| Formula | Symmetry | Case | Functional | Result | observed |
|---|---|---|---|---|---|
| aluminum tantalate | I41md, No. 109 | - | r2SCAN, averaged at 300 K | ⟨mh*⟩ 1.79 m0 | - |
| CdSb2Se | P63mc, No. 186 | - | r2SCAN+rVV10 | net magnetic moment μ 0.00 μ_B/atom | - |
| CsCrCl3 | Pm-3m | - | r2SCAN+rVV10 | max. atomic moment 3.55 μ_B; μ_0M_s 0.37 T; absolute value of the spin polarization at EF 100 %; energy gain of the FM state over the most stable alternative spin configuration 33.6 meV per magnetic atom | CsCrCl3 (phase not stated): ordered moment 3.2 μB (for Cr, neutron diffraction) |
| monoclinic lithium manganese(III) oxide | C2/m, No. 12 | - | a learned potential, quasi-harmonic to first order, on a structure that the potential relaxed and DFT didn't | MLIP-predicted CLTE at room temperature, averaged over the three axes 21.9 ppm/K; Grüneisen γ (300 K, ML potential) 1.88; thermal pressure coefficient αK_T at room temperature (MLIP) 6.51 MPa/K | - |
| Na4AgPbBi2 | Pm, No. 6 | - | r2SCAN+rVV10 | net transport spin polarization along the majority-spin direction 0.0 %; √⟨v_F²⟩ 5.01 10⁵ m/s; smallest principal value of the plasma frequency tensor 0.79 eV; resistivity–MFP product 70.6 10⁻¹⁶ Ω m²; ρλ along the best axis 32.3 10⁻¹⁶ Ω m²; resistivity–mean free path product along the least favorable axis 239.3 10⁻¹⁶ Ω m² | - |
| TiNbO2 | R-3m | - | DFT (r2SCAN) | √⟨v_F²⟩ 3.21 10⁵ m/s | - |
| ordered Hg0.5Zn0.5Se | I-42d, No. 122 | - | r2SCAN+rVV10 | heat of formation -0.52 eV atom⁻¹ | - |
| Ga2SnO4 | Ama2, No. 40 | - | DFT (PBEsol) | heat of formation -1.70 eV atom⁻¹ | - |
| trirutile Al2TeO6 | - | - | hybrid DFT (HSE06) | calculated minimum direct band gap 4.24 eV | - |
| ThCoH6 | R-3m, No. 166 | - | DFT (r2SCAN) | net magnetic moment μ 0.12 μ_B/atom | - |
| Y2SiTe | R-3m | - | r2SCAN+rVV10 | net magnetic moment μ 0.00 μ_B/atom | - |
| BaPd2Al2 | I4/mmm, No. 139 | wavelength: 633, thickness: 10 | DFT (PBEsol) | chroma 21; solar absorptivity of a planar surface 29 %; daylight transmittance at a film thickness of 10 nm 41 %; width of the photon-energy range with indefinite permittivity 0.00 eV; polarization-dependent reflectance difference (633 nm) 2 points | - |
| RbTlBi2S4 | P2/m, No. 10 | - | G0W0 with spin-orbit coupling | calculated band-gap energy 1.00 eV | - |
| Cd2O(OH)2 | P-3m1 | - | hybrid DFT (HSE06) | calculated minimum direct band gap 2.20 eV | - |
| rock-salt zinc oxide | Fm-3m, No. 225 | - | DFT (r2SCAN) | mean linear thermal expansion coefficient at room temperature within the full quasi-harmonic approximation (r2SCAN) 15.2 ppm/K; fraction of the positive contribution to thermal expansion canceled by modes with negative Grüneisen parameters at room temperature (r2SCAN) 0.0 %; absolute difference between the r2SCAN mean linear thermal expansion coefficient at room temperature and 17 × 10⁻⁶/K 3.1 ppm/K | ZnO (Fm-3m): linear thermal expansion coefficient 15.9 10⁻⁶/K (nanostructure, 298 K, X-ray powder diffraction) |
| 3R-tungsten disulfide | - | - | derived from perturbation theory for the dielectric response (r2SCAN) | maximum principal refractive index n_max 3.65; mean Born effective charge Z* of tungsten -0.37 e | - |
| B2 NiGa | - | - | PBEsol, at 300 K with vibrations | atomic volume at room temperature with phonon contributions (PBEsol) 12.06 Å³ per atom | volume 12.09 Å³/atom (diffraction) |
| RbPH2S4 | Fdd2 | - | r2SCAN+rVV10 | cell volume per atom 23.6 Å³ per atom | - |
| CsGe2F7 | P2, No. 3 | - | r2SCAN+rVV10 | net magnetic moment μ 0.00 μ_B/atom | - |
| CaMg7B2 | P3m1, No. 156 | - | r2SCAN, for the best-conducting or the mean polarisation | lowest plasmon energy for the electric field along the most conductive direction or averaged over directions 7.45 eV | - |
| RbCdAs3O6 | P3, No. 143 | - | DFT (r2SCAN) | cell volume per atom 17.7 Å³ per atom | - |
| KSi2N3 | P21/c, No. 14 | - | DFT (r2SCAN) | average electron effective mass 0.52 m0 | - |
| elpasolite cesium sodium scandium chloride | - | - | the Bethe-Salpeter equation (on r2SCAN's bands) | S1 exciton binding energy (BSE) 1.919 eV; energy offset ΔE of the lowest optically bright exciton from the lowest singlet state 403 meV; first bright exciton's total oscillator strength 1.33 per nm³; singlet–triplet exchange splitting of the lowest exciton 130.7 meV | - |
| ZnAlSbS | R3m | - | r2SCAN+rVV10 with independent particles and HSE06's gap, at long wavelengths | IPA birefringence Δn(0) in the static limit 0.024; independent-particle refractive index in the long-wavelength limit 2.74 | - |